Calculated properties

r2SCAN, at 300 K with vibrations gives Ge3MnNi2 in Pnma, No. 62 a r2SCAN volume at 300 K including vibrational effects of 14.22 Å³ per atom.
r2SCAN, at 300 K with vibrations predicts that AgZn3 in Pnma, No. 62 has a r2SCAN volume at 300 K including vibrational effects of 15.21 Å³ per atom.
Experiment gives LaNbO4 (C2/c) a volume of 13.85 Å³/atom (diffraction). r2SCAN, at 300 K with vibrations gives LaNbO4 in P21/c a r2SCAN volume at 300 K including vibrational effects of 13.89 Å³ per atom.
Measurements on GeO4Zr (I41/a) find a volume of 10.41 Å³/atom (diffraction). r2SCAN, at 300 K with vibrations predicts that GeO4Zr in I41/amd, No. 141 has a r2SCAN volume at 300 K including vibrational effects of 11.85 Å³ per atom.